[BEEF-vdW] magnesium lanthanum zinc phosphide (Mg2LaZnP3) (P63/mmc) (remark: without LO-TO splitting): top zone-centre optical mode = 406 cm^-1
[PBEsol] strontium silver antimonide (Sr2AgSb) (R-3m) (remark: without LO-TO splitting): top zone-centre optical mode = 119 cm^-1
[PET-MAD-S 1.6 (machine-learned potential)] Ra2LaSbO6 (R-3) (remark: without LO-TO splitting): top zone-centre optical mode = 674 cm^-1
[LDA] copper(I) oxide (Pn-3m) (remark: without LO-TO splitting): top zone-centre optical mode = 680 cm^-1; vs observed: highest zone-centre phonon = 605 cm⁻¹ (cuprite, single crystal, infrared reflectance with Kramers-Kronig transformation)
[PBEsol] Ga4NAs3 (Amm2) (remark: without LO-TO splitting): top zone-centre optical mode = 479 cm^-1
[PBEsol] magnesium cadmium zinc sulfide (MgCdZn3S5) (R3m) (remark: without LO-TO splitting): top zone-centre optical mode = 392 cm^-1
[PET-MAD-S 1.6 (machine-learned potential)] cobalt digermanide (Cmce), -1.5% biaxial strain in the (100) plane (remark: without LO-TO splitting): top zone-centre optical mode = 288 cm^-1
[PET-OMAD-S (machine-learned potential)] Ba6SSe3Te2 (C2/m) (remark: without LO-TO splitting): top zone-centre optical mode = 159 cm^-1
[HSE06] intermetallic WAu3 (P63/mmc) (remark: without LO-TO splitting): top zone-centre optical mode = 168 cm^-1
[PBEsol] tungsten vanadium carbide (WVC2) (P-6) (remark: without LO-TO splitting): top zone-centre optical mode = 809 cm^-1
[r²SCAN+rVV10] GeSn2Se6 (C2/m) (remark: without LO-TO splitting): top zone-centre optical mode = 266 cm^-1
[SevenNet-l3i5+D3(BJ) (machine-learned potential)] Hf2ZrS4Se2 (P3m1) (remark: without LO-TO splitting): top zone-centre optical mode = 357 cm^-1
[PET-MAD-S 1.6 (machine-learned potential)] copper cadmium titanium sulfide (Cu2CdTiS4) (I-42m) (remark: without LO-TO splitting): top zone-centre optical mode = 399 cm^-1
[r²SCAN+D3(BJ)] SiGeO4 (I41/a) (remark: without LO-TO splitting): top zone-centre optical mode = 902 cm^-1
[PBEsol] A15 Ta3Au (Pm-3n), +0.5% biaxial strain in the (001) plane (remark: without LO-TO splitting): top zone-centre optical mode = 206 cm^-1
[PET-OMat-S (machine-learned potential)] intermetallic WPd3 (I4/mmm), at 2.5 GPa (remark: without LO-TO splitting): top zone-centre optical mode = 215 cm^-1
[MACE-MPA-0 (machine-learned potential)] Ca2TlIO6 (R3) (remark: without LO-TO splitting): top zone-centre optical mode = 642 cm^-1
[HSEsol] Cs4Sr4AsPBi2 (I4mm) (remark: without LO-TO splitting): top zone-centre optical mode = 191 cm^-1
[r2SCAN] Ba4ZnCd (Cmmm) (remark: without LO-TO splitting): top zone-centre optical mode = 93 cm^-1
[r2SCAN] MgLa2GeO6 (R-3) (remark: without LO-TO splitting): top zone-centre optical mode = 725 cm^-1
[HSE06] VPd3 (Pm-3m), +2.25% uniaxial strain along [111] (remark: not the ground state; doubtful; without LO-TO splitting): top zone-centre optical mode = 200 cm^-1
[PBEsol] rubidium scandium gallium bromide (Rb2ScGaBr6) (R-3) (remark: without LO-TO splitting): top zone-centre optical mode = 225 cm^-1
[rVV10] AlGa3O4F4 (P3m1) (remark: without LO-TO splitting): top zone-centre optical mode = 685 cm^-1
[PET-MAD-S 1.6 (machine-learned potential)] BaSeI (Immm) (remark: without LO-TO splitting): top zone-centre optical mode = 277 cm^-1
[PET-OMAD-S (machine-learned potential)] D03 Cu3Al, +2% uniaxial strain along [001], other dimensions held (remark: without LO-TO splitting): top zone-centre optical mode = 279 cm^-1
[r²SCAN+D3(BJ)] 1T-zirconium ditelluride (P-3m1), +3% uniaxial strain along [11-20] (remark: without LO-TO splitting): top zone-centre optical mode = 213 cm^-1
[PBEsol] RbMg4P2As (P4/mmm) (remark: without LO-TO splitting): top zone-centre optical mode = 346 cm^-1
[r2SCAN] trigonal barium disilicide (P-3m1), +0.75% biaxial strain in the (10-10) plane (remark: without LO-TO splitting): top zone-centre optical mode = 401 cm^-1; vs observed: BaSi2 (orthorhombic, Pnma): highest zone-centre phonon = 486 cm⁻¹ (film, Raman microscopy)
[r2SCAN] indium aluminum gallium antimonide (In3Al2GaSb6) (P31m), -0.75% biaxial strain in the (0001) plane (remark: without LO-TO splitting): top zone-centre optical mode = 304 cm^-1
[r²SCAN+D3(BJ)] AuSbS3 (Cmc21) (remark: without LO-TO splitting): top zone-centre optical mode = 366 cm^-1
[PBEsol] magnesium zinc oxide (MgZn2O3) (Immm) (remark: without LO-TO splitting): top zone-centre optical mode = 464 cm^-1
[PBEsol] intermetallic CaMgAu2In2 (P-3m1), on the lattice of SrMgAu2In2 (remark: without LO-TO splitting): top zone-centre optical mode = 181 cm^-1